r²SCAN+rVV10 run on NaAuTe2 (P4/mbm, no. 127) finished: energy of formation = -0.42 eV per atom
DFT-HSE06 run on lithium hexafluorobismuthate (R-3, no. 148) finished: theoretical band gap = 5.17 eV
DFT-r2SCAN run on YbIn2Te3 (I4/mmm) (remark: the magnetic order is undecided) finished: largest atomic moment = 0.24 μB, magnetisation = 0.02 T, size of the spin polarisation at Fermi level = 67 %, lead of parallel spins over the best other order = 2 meV per magnetic atom
DFT-r2SCAN run on RbBO2 (R-3m) (remark: without LO-TO splitting) finished: top optical phonon = 1994 cm⁻¹
DFT-r2SCAN run on potassium metazirconate (Cmcm, no. 63) finished: density = 3.35 g/cm³, energy above competing phases = 11 meV/atom, cohesive energy = 5.33 eV/atom [experimental value: K2ZrO3 (Pnma): density 3.3 g/cm³ (single crystal, X-ray density, X-ray diffraction)]
DFT-PBEsol run on LiSrH2Br (P4/nmm, no. 129) finished: volume = 18.2 Å³ per atom
DFT (LDA) run on PbI2 (P-3m1) finished: theoretical band gap = 1.91 eV [experimental value: band gap 2.55 eV (2H, series limit of Wannier exciton lines, optical absorption)]
DFT-r2SCAN run on CsSb(PO4)2 (R-3) finished: volume = 15.7 Å³ per atom [experimental value: CsSb(PO4)2 (P-3): volume 15.50 Å³/atom (293 K, diffraction)]
phonons alone in PBEsol, at 300 K run on YbHg2 (P6/mmm, no. 191) finished: mean free path of electrons at 300 K = 7.1 nm
r²SCAN+rVV10 run on Cs2Ge2Br3Cl3 (P3m1, no. 156) finished: net moment = 0.00 μB per atom
r²SCAN+rVV10 run on Tl2HfSe3 (P21/m, no. 11) finished: density = 8.22 g/cm³, energy above competing phases = -10 meV/atom, cohesive energy = 4.28 eV/atom
DFT-PBEsol run on Mg3Ge (Fm-3m), wavelength: 250, thickness: 10 finished: chroma C* = 4, share of sunlight that a flat surface absorbs = 19 %, share of daylight that a film 10 nm thick passes = 12 %, width of the hyperbolic range of photon energy = 0.00 eV